{"compound": "copper diphosphide (CuP2)", "space_group": "P2_1/c", "system": "(110) surface plane, d_slab = 3.5 Å", "method": "r2SCAN+D3(BJ)", "ionization potential [eV]": 4.97}
{"compound": "LiCoAs(100)", "space_group": "P4/nmm", "system": "d_slab = 7.5 Å", "method": "PBE", "near-Fermi-level density of states (DOS, window half-width ≈ 0.2 eV) [states/eV per atom]": 0.581}
{"compound": "BaTiO3", "space_group": "Amm2", "system": "Na substituting for Ba, under +1% of biaxial strain in the (001) plane, 1 in 6", "method": "LDA", "remark": "doubtful", "ΔE_sub [eV]": 5.02}
{"compound": "Zn2Mn3O8", "space_group": "P6_3mc", "system": "V_O^{0} (next to 3 Mn), 26-atom supercell", "method": "PBE", "net spin magnetization integrated over the cell [Bohr magnetons]": 18, "maximum site-projected spin moment [Bohr magnetons]": 2.424}
{"compound": "CuIn2PS2", "space_group": "I-4m2", "system": "(100) surface, 8.0 Å film", "method": "PBE+D3(BJ)", "ionization potential [eV]": 4.71}
{"compound": "BaHgPb", "space_group": "C2/m", "system": "(001) surface, 6.1 Å film", "method": "PET-OMAD-S (machine-learned potential)", "surface formation energy [J m-2]": 0.37}
{"compound": "In2AsSb", "space_group": "P3m1", "system": "neutral In-on-Sb antisite, under +1% of biaxial strain in the (0001) plane, 36-atom cell", "method": "PBE", "remark": "doubtful", "net spin magnetization integrated over the cell [Bohr magnetons]": 0.240, "maximum site-projected spin moment [Bohr magnetons]": 0.028}
{"compound": "MgLiP(10-10)", "space_group": "P-62m", "system": "d_slab = 17.0 Å", "method": "LAK", "ionization potential [eV]": 4.02}
{"compound": "GeYSbTe4", "system": "sheet", "method": "HSE03", "remark": "doubtful: the step to a band edge, which was taken from another method's bands, may not hold here", "theoretical energy gap between occupied and unoccupied states [eV]": 0.000}
{"compound": "CaZrCo4Si4(010)", "space_group": "C2/m", "system": "d_slab = 3.8 Å", "method": "PBEsol", "surface formation energy [J m-2]": 2.26}
{"compound": "ordered W0.75Mo0.25Se1.5Te0.5", "space_group": "Pmm2", "system": "I_Te, site fraction 1/4", "method": "LDA", "remark": "doubtful: it includes the strain energy of another functional's geometry", "ΔE_sub [eV]": 0.62}
{"compound": "BiSb3SeTe5", "space_group": "Cm", "system": "V_Te^{0} (site 3 of 5), 30-atom supercell", "method": "PBE+D3(BJ)", "average outward movement of the atoms coordinating the defect site [Å]": -0.218, "maximum host-atom displacement [Å]": 0.246}
{"compound": "LaRu2P2(101)", "space_group": "I4/mmm", "system": "d_slab = 11.4 Å", "method": "r2SCAN", "remark": "doubtful: it includes the strain energy of another functional's geometry", "surface formation energy [J m-2]": 1.60}
{"compound": "B3 aluminum monophosphide(110)", "system": "d_slab = 5.8 Å", "method": "PBE", "surface formation energy [J m-2]": 0.95}
{"compound": "Zr2CSn MAX phase", "space_group": "P6_3/mmc", "method": "PBE", "near-Fermi-level density of states (DOS, window half-width ≈ 0.4 eV) [states/eV per atom]": 0.389}
{"compound": "ordered W0.5Mo0.5O2", "space_group": "P-6m2", "method": "PBE+D3(BJ)", "elastic tensor component C13 [GPa]": 9.97, "elastic tensor component C33 [GPa]": 58.41, "elastic tensor component C44 [GPa]": 10.82}
{"compound": "alpha′-CoFe(110)", "system": "d_slab = 12.1 Å", "method": "PBE", "⟨d_NN⟩ [Å]": 2.429, "extent of the slab's atomic coordinates along the surface normal [Å]": 10.10, "shortest interatomic distance d_min [Å]": 2.363}
{"compound": "Ti3TaAl8", "space_group": "Imm2", "system": "V_Ti^{0} (site 3 of 3), 24-atom supercell, referenced to the pure elements", "method": "MACE-MPA-0 (machine-learned potential)", "formation energy E_f [eV]": 1.99}
{"compound": "SnSe2", "space_group": "I-42d", "system": "(110) surface, 17.8 Å film", "method": "PBE", "⟨d_NN⟩ [Å]": 2.537, "extent of the slab's atomic coordinates along the surface normal [Å]": 17.75, "shortest interatomic distance d_min [Å]": 2.358}
{"compound": "Lu2Sc3N5", "space_group": "Immm", "method": "PET-OMAD-S+D3(BJ) (machine-learned potential)", "mean atomic volume [Å^3/atom]": 11.5}
{"compound": "Li4Cu2AgAl(11-20)", "space_group": "R-3m", "system": "d_slab = 4.2 Å", "method": "PBEsol", "theoretical bandgap [eV]": 0.00}
{"compound": "CsPbBrCl2", "space_group": "P4/mmm", "method": "LDA", "remark": "doubtful", "average high-frequency dielectric constant": 4.099, "zero-frequency electronic refractive index (directional average)": 2.025}
{"compound": "Pd12In3Pb", "space_group": "Im-3m", "method": "PBE", "mean atomic volume [Å^3/atom]": 16.9}
{"compound": "Ti4Fe5CoGa2", "space_group": "Amm2", "method": "PBE", "remark": "doubtful", "near-Fermi-level density of states (DOS, window half-width ≈ 0.4 eV) [states/eV per atom]": 0.833, "spin polarisation near the Fermi level [%]": -3.84, "maximum site-projected spin moment [Bohr magnetons]": 1.775, "enthalpy of mixing ΔH_mix from the P63/mmc end members Ti2Fe3Ga and Ti2Co3Ga [meV per atom]": 3.920}
{"compound": "ordered Zn0.5Hg0.5Te(11-20)", "space_group": "R3m", "system": "d_slab = 4.5 Å", "method": "PBEsol+D3(BJ)", "remark": "doubtful: it includes the strain energy of another functional's geometry", "surface formation energy [J m-2]": 0.45}
{"compound": "MgHgZnS3", "space_group": "P3m1", "system": "(11-20) surface, 7.9 Å film", "method": "PBE", "theoretical bandgap [eV]": 2.03}
{"compound": "Os2CrFeSb6As2", "space_group": "Cm", "method": "PBEsol", "calculated density [g/cm³]": 9.600, "⟨d_NN⟩ [Å]": 2.514, "cell parameter a [Å]": 11.53, "b [Å]": 6.279, "length of lattice vector c [Å]": 8.624, "conventional-cell β [deg]": 130.7}
{"compound": "face-centered cubic elemental lithium", "expt.": "volume = 21.35 Å³/atom (diffraction)", "method": "PBEsol", "mean atomic volume [Å^3/atom]": 20.4}
{"compound": "RuNi(110)", "space_group": "P4/mmm", "system": "d_slab = 9.2 Å", "method": "PBE", "surface formation energy [J m-2]": 2.50}
{"compound": "SiCO4", "space_group": "C222_1", "method": "PBE", "hole conductivity effective mass (directional harmonic mean) [m_e]": 1.944}
{"compound": "trigonal tellurium(0001)", "system": "d_slab = 11.9 Å", "expt.": "Te (P3121): ionisation energy = 4.9 eV (photoemission threshold)", "method": "LDA", "ionization potential [eV]": 5.36}
{"compound": "Ni3Fe", "system": "(111) surface slab, with a thickness of about 8 Å", "method": "r2SCAN", "remark": "doubtful", "spin polarisation near the Fermi level [%]": -53.32}